Measurements on unstrained MgGeO3 (R-3) find a volume of 9.67 Å³/atom (diffraction). We ran MACE-MPA-0+D3(BJ) (machine-learned potential) on ilmenite-type MgGeO3 in R-3 ((10-10) biaxial strain, ε = -3%) and found that its average volume per atom is 9.5 A^3/atom.
When Sc2ZrIn in P4/mmm is calculated with HSE06 hybrid DFT, the average volume per atom is 23.2 A^3/atom.
Measurements on Li3BN2 (P42/mnm) at ambient pressure find a volume of 9.45 Å³/atom (diffraction). We ran HSE06 hybrid DFT on Li3BN2 in P42/mnm (under an applied pressure of 10 GPa) and found that its average volume per atom is 8.2 A^3/atom.
When Y2ScInN4 in Cmmm is calculated with DFT (PBEsol), the average volume per atom is 13.2 A^3/atom.
We ran AM05 on BaHN in I4mm and found that its average volume per atom is 17.2 A^3/atom.
We ran DFT (PBEsol) on CaYZn4 in Immm and found that its average volume per atom is 19.9 A^3/atom.
When TiPtS3Se in P3m1 is calculated with r2SCAN+D3(BJ), the average volume per atom is 19.5 A^3/atom.
When TaNbPd2 in P4mm is calculated with PET-MAD-S 1.6 (machine-learned potential), the average volume per atom is 16.5 A^3/atom.
When NiIn2 in Fm-3m is calculated with HISS, the average volume per atom is 19.2 A^3/atom.
We ran HSE06 hybrid DFT on stannite Cu2ZnGeTe4 and found that its average volume per atom is 27.5 A^3/atom.
We ran HSE06 hybrid DFT on NbCo2Cu in Fm-3m ((001) biaxial strain, ε = -1.5%) and found that its average volume per atom is 12.0 A^3/atom.
When PdNiO2 in R-3m is calculated with r2SCAN meta-GGA, the average volume per atom is 10.6 A^3/atom.
When Cs2ZnCl3F2 in Amm2 is calculated with DFT-LDA (remark: doubtful: it relaxed to a cell whose proportions differ from the given one's by over 8%), the average volume per atom is 23.5 A^3/atom.
When HgZn2S3 in Cm is calculated with HSE06 hybrid DFT, the average volume per atom is 21.9 A^3/atom.
When NbVCN in P-6m2 is calculated with optB88-vdW, the average volume per atom is 10.4 A^3/atom.
We ran rVV10 on In3Ga3S3TeSe2 in P31m and found that its average volume per atom is 27.5 A^3/atom.
When BeCuAgGeS4 in I-4 is calculated with MACE-MPA-0 (machine-learned potential), the average volume per atom is 18.8 A^3/atom.
When L12 Pd3Cu is calculated with HISS, the average volume per atom is 14.2 A^3/atom.
When Pb5SnS4Se2 in P-3m1 ((11-20) biaxial strain, ε = +1.2%) is calculated with SevenNet-l3i5 (machine-learned potential), the average volume per atom is 28.1 A^3/atom.
We ran optB88-vdW on BaGe2F6 in Immm and found that its average volume per atom is 16.1 A^3/atom.
We ran DFT (PBEsol) on AlGa2NAs2 in Imm2 and found that its average volume per atom is 18.0 A^3/atom.
We ran HISS on Y2CS in R-3m and found that its average volume per atom is 18.9 A^3/atom.
We ran DFT (PBEsol) on ScBiO4 in P2/c and found that its average volume per atom is 12.6 A^3/atom.
When Hg2GaAl in C2/m is calculated with rMS-RPBEl, the average volume per atom is 20.5 A^3/atom.